Calculated properties

Q: What does HISS give for a S atom occupying an O lattice site (site 5 of 5) in antiferroelectric PbZrO₃ (1 in every 24 substituted)?
A: The calculated largest eigenvalue gap in the neighborhood of the Fermi level is 3.832 eV and the calculated energy gap between occupied and unoccupied states is 3.832 eV.

Q: What does r2SCAN+D3(BJ)-ATM give for ZrTi5Ga2C2 (Amm2)?
A: The cell volume per atom is 15 Å³/atom.

Task: estimate the r²SCAN result for the (100) surface plane of tetragonal InAl₂P₂Sb (I4̄m2) (slab thickness = 6.2 Å).
Answer: surface energy σ 0.8 J/m2

Task: estimate the GGA-PBEsol result for a P atom occupying a C lattice site (next to 4 Si) in orthorhombic SnSi₅C₆ (C222) (1 in every 12 substituted) (remark: doubtful).
Answer: energy of substitution 1.6 eV

Task: estimate the r²SCAN result for Bi substituting for Sn in HfRh6Sn (P4/mmm) (1 in 4).
Answer: electronic density of states near the Fermi level (within about 0.4 eV) 0.787 states/eV per atom

Task: estimate the HSE result for the (010) surface plane of orthorhombic Cs₂LiSb (Cmcm) (slab thickness = 21.8 Å).
Answer: electron affinity (EA) 2.1 eV

Task: estimate the r²SCAN result for a Ru atom occupying a Co lattice site in rhombohedral Hf₂MnCo₃ (R3̄m) (1 in every 12 substituted).
Answer: energy of substitution -0.3 eV

Q: What does r2SCAN+rVV10 give for the (110) surface plane of cubic TiMnPtAl (F4̄3m) (slab thickness = 8.5 Å) (remark: doubtful)?
A: The calculated E_gap is 0.2 eV.

Q: What does HSE give for α-PtO2 (P-3m1)?
A: The calculated E_gap is 2.9 eV.
Measurements on PtO2 (P-3m1) find a band gap of 1.8 eV (nanostructure, quoted from Jin et al.).

Task: estimate the r²SCAN result for a neutral Li interstitial in MgLu2TiO6 (P21/c) (40-atom cell, from the pure elements).
Answer: formation enthalpy 1.3 eV

Q: What does GGA-PBEsol give for the (110) surface plane of tetragonal CaZrIr₂ (P4/mmm) (slab thickness = 11.4 Å)?
A: The surface energy σ is 1.8 J/m2.

Q: What does r²SCAN give for neutral antisite Ag on the Si sublattice in tetragonal La₂AgSi₂ (P4/mbm) (30-atom supercell)?
A: The electronic density of states near the Fermi level (within about 0.4 eV) is 0.575 states/eV per atom.

Task: estimate the r2SCAN+SOC result for neutral antisite Ru on the Ag sublattice in tetragonal Ru₆IrAg (P4/mmm) (32-atom supercell, referenced to the pure elements) (remark: doubtful: it includes the strain energy of another functional's geometry).
Answer: formation enthalpy -2.0 eV

Q: What does GGA-PBEsol give for the (101̄1) surface plane of hexagonal ZrTi₆Sb₆ (P6/mmm) (slab thickness = 8.6 Å)?
A: The work function φ is 4.1 eV.

Task: estimate the r2SCAN+D3(BJ) result for a freestanding sheet of monoclinic RhSbS₃ (P2₁/m) (N = 3 layers).
Answer: mean nearest-neighbour distance 2.427 Å, thickness d from the bottommost to the topmost atom 23.99 Å and mean interlayer distance 8.947 Å

Q: What does DD-r2SCANH give for a neutral missing Ti atom (site 2 of 2) in trigonal ZrTi₂SnS₈ (P3m1) (36-atom supercell)?
A: The calculated largest eigenvalue gap in the neighborhood of the Fermi level is 1.082 eV and the calculated energy gap between occupied and unoccupied states is 1.082 eV.

Q: What does HSE give for monoclinic CuHgO₂ (C2/m)?
A: The largest on-site spin moment is 0.726 μ_B.

Q: What does r2SCAN+D3(BJ) give for a Cd atom occupying an Al lattice site in tetragonal TaCu₂Al (P4mm) (1 in every 8 substituted)?
A: The energy of substitution is 1.5 eV.

Task: estimate the GGA-PBEsol result for a (100) film of Ba2MgAsSb (about 10 Å thick (on the ordered crystal's own axes), with Ca for the outermost Ba).
Answer: electron affinity (EA) 2.9 eV

Task: estimate the r²SCAN result for a neutral missing In atom (site 4 of 6) in monoclinic In₆AlP₃As₄ (Cm) (42-atom supercell) (remark: doubtful: the cells may differ in a second way, such as a distortion that only some of them made, so their differences needn't come from the stated change).
Answer: electronic density of states near the Fermi level (within about 0.4 eV) 0.414 states/eV per atom

Q: What does r2SCAN+rVV10 give for a freestanding sheet of monoclinic SnSSe (C2/c) (1 monolayer) (remark: doubtful)?
A: The effective mass of electrons is 0.34 m0.

Task: estimate the DFT-LDA result for a neutral missing As atom (site 3 of 4) in trigonal Ga₅AlN₂As₄ (P3m1) (48-atom supercell, referenced to the pure elements) (remark: doubtful: it includes the strain energy of another functional's geometry).
Answer: formation enthalpy 2.6 eV

Task: estimate the GGA-PBEsol result for ScZrAl (I4mm).
Answer: bulk modulus B0 89 GPa

Task: estimate the HSE result for monoclinic Zn₂Si₂P₃Sb (C2).
Answer: Hill-averaged shear modulus GH 50.20 GPa, E_VRH 124.6 GPa, Poisson's ratio (Hill) 0.241, polycrystalline P-wave velocity 6.080 km/s, polycrystalline transverse sound velocity 3.552 km/s and θD^el 425.4 K